DFT results

We ran PBE+D3(BJ) on trigonal ordered InSe0.5S0.5 (P3m1, trigonal) and found that its unit-cell parameter a is 3.958 Å, its cell parameter along the c axis is 16.33 Å, its crystallographic density D_x is 5.106 g/cm^3, its average nearest-neighbour interatomic distance is 2.598 Å and its mean layer spacing is 8.164 Å. We ran DFT (PBEsol) on a substitutional niobium impurity at the hafnium site (Nb_Hf) (next to 2 N and 4 O) in orthorhombic Hf3N2O3 (Cmcm, orthorhombic) (substituted fraction x = 1/12) and found that its unit-cell parameter a is 4.046 Å, its b-axis lattice constant is 10.44 Å, its cell parameter along the c axis is 10.44 Å, its mean dopant–neighbour distance over the 6 closest atoms is 2.094 Å and its relative change in mean atomic volume is -0.353 %. When a substitutional fluorine impurity at the oxygen site (F_O) in tetragonal RuO2 (P4_2/mnm, tetragonal) (substituted fraction x = 1/16) is calculated with r2SCAN meta-GGA, the unit-cell parameter a is 4.494 Å, the cell parameter along the c axis is 3.119 Å, the mean dopant–neighbour distance over the 3 closest atoms is 2.087 Å and the relative change in mean atomic volume is 0.996 %. When a freestanding sheet of ZrSSe is calculated with DFT (PBEsol), the unit-cell parameter a is 3.686 Å, the b-axis lattice constant is 6.389 Å, the average nearest-neighbour interatomic distance is 2.589 Å, the distance between the outermost atomic planes is 3.025 Å and the average distance between Se and its 3 nearest neighbours is 2.684 Å. When monoclinic Sn4Ge3 (C2/m, monoclinic) is calculated with DFT (PBE), the unit-cell parameter a is 13.47 Å, the b-axis lattice constant is 4.367 Å, the cell parameter along the c axis is 6.740 Å, the crystallographic density D_x is 6.455 g/cm^3, the average nearest-neighbour interatomic distance is 2.920 Å and the angle β between the conventional lattice vectors a and c is 116.0 deg. We ran r2SCAN meta-GGA on a substitutional hafnium impurity at the zirconium site (Hf_Zr) in rhombohedral ZrTaSi2 (R-3m, rhombohedral) (substituted fraction x = 1/7) and found that its unit-cell parameter a is 3.716 Å, its cell parameter along the c axis is 18.22 Å, its mean dopant–neighbour distance over the 6 closest atoms is 2.663 Å and its relative change in mean atomic volume is -0.226 %. Measurements on Se (P3121) find a = 4.366, c = 4.959 Å (hexagonal (hP3)). When trigonal Se (P3_121, trigonal) is calculated with PBE+D3(BJ), the unit-cell parameter a is 4.068 Å and the cell parameter along the c axis is 5.129 Å. In experiments on MgH2O2 (P-3m1), a = 3.147, c = 4.769 Å (brucite) and the density is 2.368 g/cm³ (brucite, X-ray density). We ran PBE+D3(BJ) on brucite MgH2O2 (P-3m1, trigonal) and found that its unit-cell parameter a is 3.160 Å, its cell parameter along the c axis is 4.605 Å, its crystallographic density D_x is 2.431 g/cm^3, its average nearest-neighbour interatomic distance is 1.203 Å and its mean layer spacing is 4.605 Å. We ran PBE+D3(BJ) on H substituting for O in alpha-SnO (P4/nmm) (under -0.75% of biaxial strain in the (001) plane, 5% H) and found that its unit-cell parameter a is 3.808 Å, its cell parameter along the c axis is 4.714 Å, its mean dopant–neighbour distance over the 4 closest atoms is 2.290 Å and its relative change in mean atomic volume is -1.431 %. Experimentally, GaN (P63mc) has a = 3.19, c = 5.18 Å (hexagonal) and a density of 6.07 g/cm³ (hexagonal). We ran DFT (PBEsol) on GaN and found that its unit-cell parameter a is 3.181 Å, its cell parameter along the c axis is 5.183 Å, its crystallographic density D_x is 6.120 g/cm^3, its average nearest-neighbour interatomic distance is 1.945 Å and its average distance between Ga and its 4 nearest neighbours is 1.947 Å. When a substitutional arsenic impurity at the selenium site (As_Se) in wurtzite CdSe (substituted fraction x = 1/18) is calculated with DFT (PBEsol), the unit-cell parameter a is 4.301 Å, the cell parameter along the c axis is 7.042 Å, the mean dopant–neighbour distance over the 4 closest atoms is 2.574 Å and the relative change in mean atomic volume is -0.154 %. When triclinic ordered Mg0.625Zn0.375O (P-1, triclinic) is calculated with DFT (PBE), the unit-cell parameter a is 3.030 Å, the b-axis lattice constant is 6.765 Å and the cell parameter along the c axis is 8.016 Å. We ran DFT (PBEsol) on orthorhombic CoPt2Ni (Pmmm, orthorhombic) and found that its unit-cell parameter a is 2.666 Å, its b-axis lattice constant is 3.620 Å and its cell parameter along the c axis is 5.336 Å. When trigonal ordered Sn0.25Ge0.75 (P3m1, trigonal) is calculated with DFT (PBE), the unit-cell parameter a is 4.220 Å, the cell parameter along the c axis is 6.976 Å, the crystallographic density D_x is 5.195 g/cm^3, the average nearest-neighbour interatomic distance is 2.551 Å and the shortest distance between non-H atoms is 2.507 Å. Measurements on Al2Cu (I4/mcm) find a = 6.06, c = 4.87 Å (θ). When theta-Al2Cu (I4/mcm, tetragonal) is calculated with r2SCAN meta-GGA, the unit-cell parameter a is 5.988 Å and the cell parameter along the c axis is 4.813 Å. In experiments on Sr2NiWO6 (I4/m), a = 5.564, c = 7.902 Å (292 K, powder XRD). When tetragonal Sr2NiWO6 is calculated with r2SCAN meta-GGA, the unit-cell parameter a is 5.556 Å and the cell parameter along the c axis is 7.954 Å.